Computed values

Formula & Space group & System & Functional & Result & lab value \\
\hline
BaHgO2 & P21212 & - & r2SCAN+rVV10 & net moment 0.00 μB/atom & - \\
PbBeF$_{4}$ & I4$_{1}$/a, no. 88 & temperature: 300 & Boltzmann equation in PET-MAD, on a structure that the potential relaxed and DFT didn't & share of the lattice thermal conductivity that is tunnelling between modes at 300 K by the Boltzmann equation in a learned potential 32 %; share of the heat-carrying phonons' scattering that is by four-phonon collisions at 300 K by the Boltzmann equation in a learned potential 17 %; free path beyond which half of the heat is carried at 300 K by the Boltzmann equation in a learned potential 2.5 nm & - \\
Cs2AgAuCl6 & I4/mmm & - & r2SCAN & density-of-states mass of the electrons 3.551 mₑ; electron mass in the lightest direction 0.50 mₑ; electrons' distance to the next band at their edge 3.93 eV; density-of-states mass of the holes 1.764 mₑ; hole mass in the lightest direction 0.543 mₑ; hole mass in the heaviest direction 0.981 mₑ & - \\
NaBaLaCl$_{6}$ & P3, no. 143 & - & a learned potential, Reuss's bound at 300 K, on a structure that the potential relaxed and DFT didn't & Reuss bulk modulus at 300 K by a learned potential 35.3 GPa & - \\
Ir2BeAl & Fm-3m & - & r2SCAN & phonon-limited resistivity at 300 K along the best direction in r2SCAN 2.37 μΩ cm; ratio of the highest to the lowest resistivity by direction in r2SCAN 1; phonon-limited resistivity at 77 K by Ziman's formula in r2SCAN 0.30 μΩ cm; rise of the phonon-limited resistivity with temperature at 300 K in r2SCAN 0.40 % per K; Drude lifetime of the electrons at 300 K in r2SCAN 34.2 fs; plasma energy in r2SCAN 7.76 eV & - \\
BaCu2Ga & P63/mmc & - & r2SCAN & energy of formation -0.25 eV/atom & - \\
BeAl$_{2}$O$_{4}$ & Pnma, no. 62 & - & r2SCAN & energy of formation -3.23 eV/atom & formation enthalpy -2301 kJ/mol (298 K, Kubaschewski's thermochemical tables) \\
Co-åkermanite (Ca$_{2}$CoSi$_{2}$O$_{7}$) & - & - & r2SCAN & calculated least direct gap 2.58 eV & - \\
Ac$_{3}$Th & P4/mmm, no. 123 & - & isotropic Eliashberg theory in PBEsol & superconducting temperature by isotropic Eliashberg theory 6.8 K & - \\
NaNbTe2 & R3m & gap: G0W0, wavelength: 1064, thickness: 500 & an independent-particle absorption spectrum (r2SCAN, shifted to G0W0's gap) & calculated height of the onset of absorption above the band gap 0.35 eV; spread of the onset of absorption between polarisations 0.47 eV & - \\
LiYSe$_{2}$ & P3m1, no. 156 & - & r2SCAN+rVV10 & volume 23.1 Å³/atom & - \\
PbBiO2I & Cmcm & - & r2SCAN, fully quasi-harmonic & mean linear thermal expansion at 300 K in the full quasi-harmonic approximation by r2SCAN 22.8 10⁻⁶/K & - \\
Eu$_{3}$Rh$_{8}$B$_{6}$ & Fmmm, no. 69 & - & PBEsol, at 300 K with vibrations & volume at 300 K with vibrations by PBEsol 13.52 Å³ per atom & volume 13.71 Å³/atom (diffraction) \\
AgMoO$_{2}$(AsO$_{4}$) & Pna2$_{1}$, no. 33 & gap: HSE06 & the Bethe-Salpeter equation (on r2SCAN's bands) & binding energy of the lowest singlet exciton by the Bethe-Salpeter equation 0.874 eV; separation of the lowest singlet from the first that isn't dark 0.000 meV; height of the lowest singlet exciton above the lowest triplet 164.7 meV & - \\
ZrSiAs & P4/nmm, no. 129 & - & r2SCAN & phonon-limited resistivity at 300 K along the best direction in r2SCAN 14.46 μΩ cm; ratio of the highest to the lowest resistivity by direction in r2SCAN 5.99; phonon-limited resistivity at 77 K by Ziman's formula 2.49 μΩ cm; rise of the phonon-limited resistivity with temperature at 300 K in r2SCAN 0.38 % per K; Drude lifetime of the electrons at 300 K in r2SCAN 10.0 fs; plasma energy in r2SCAN 4.95 eV & - \\
AgTaNbS4 & P3m1 & - & r2SCAN+rVV10 & density 6.46 g/cm³; energy above competing phases 18 meV/atom; cohesive energy 5.42 eV/atom; states at Fermi level 0.36 per eV per atom & - \\
α-ZrI$_{2}$ & - & - & Boltzmann equation in r2SCAN+rVV10 & mean lattice thermal conductivity at 300 K by the Boltzmann equation in r2SCAN 4.63 W/(m K) & - \\
Sc$_{2}$TcSi & Fm-3m, no. 225 & - & r2SCAN & volume 16.9 Å³/atom & - \\
NaTh$_{2}$N$_{3}$ & Immm, no. 71 & - & HSE06 & calculated least direct gap 2.33 eV & - \\
Cs2Cd2IBr5 & I422 & - & r2SCAN+rVV10 & density 4.92 g/cm³; energy above competing phases 28 meV/atom; cohesive energy 2.72 eV/atom & - \\
YGeTe$_{4}$ & P4/nmm, no. 129 & - & r2SCAN+D4 & energy of formation -0.72 eV/atom & - \\
LaNiSb & P6$_{3}$/mmc, no. 194 & compare: mixture & RPBE against the same mixture & energy in RPBE above the mixture of its competing phases -14 meV per atom & - \\
cotunnite-type PbBr$_{2}$ & Pnma, no. 62 & - & r2SCAN+rVV10 & calculated band gap 3.08 eV & band gap 4.1 eV (8 K, two-photon excitation spectroscopy) \\
β-NaFeO2-type LiGaS$_{2}$ & - & - & r2SCAN & volume 20.1 Å³/atom & volume 20.01 Å³/atom (diffraction) \\